First-principles data

At the DFT-PBEsol level, β-cristobalite SiO2 in I-42d (+3% uniaxial strain along [100]) shows a cell volume per atom of 15.9 Å³/atom. Measurements on unstrained SiO2 (P3221) find a volume of 12.55 Å³/atom (diffraction). According to PBEsol+D3(BJ), Li2CuGaF6 in C2/m has a cell volume per atom of 11.1 Å³/atom.